C18H10Cl2O2S2 (P-1): calculated and measured properties

Volume
- calculated, r2SCAN+D4: 11.08 Å³/atom
- calculated, r2SCAN+D3(BJ): 10.98 Å³/atom
- calculated, r2SCAN+D3(BJ)-ATM: 11.11 Å³/atom
- calculated, MACE-MPA-0+D3(BJ) (machine-learned potential): 11.77 Å³/atom
- calculated, rVV10: 10.95 Å³/atom
- calculated, HSE06+D3: 11.51 Å³/atom
- calculated, HSE06+D3(BJ): 11.14 Å³/atom
- calculated, r2SCAN+rVV10: 10.84 Å³/atom
- calculated, PET-MAD-S 1.6+D3(BJ) (machine-learned potential): 11.15 Å³/atom
- calculated, PET-OMAD-S+D3(BJ) (machine-learned potential): 10.59 Å³/atom
- lab: 11.20 Å³/atom (130 K, diffraction)

Band gap
- calculated, optB88-vdW: 1.29 eV
- calculated, r2SCAN: 1.46 eV
- calculated, TASK: 1.60 eV
- calculated, HSE06: 1.99 eV
- calculated, r2SCAN50: 4.36 eV
- calculated, DD-r2SCANH: 2.91 eV
- calculated, mBJ: 1.83 eV
- calculated, LDA: 1.24 eV
- calculated, optB86b-vdW: 1.28 eV
- calculated, HSE06+D3: 2.07 eV
- calculated, SG4: 1.27 eV
- calculated, evGW0@r2SCAN: 3.15 eV
- calculated, GW (G0W0@HSE06): 3.23 eV
- calculated, DD-RSH-CAM: 3.07 eV
- lab: 2.08 eV (optical gap, 295 K, optical spectroscopy)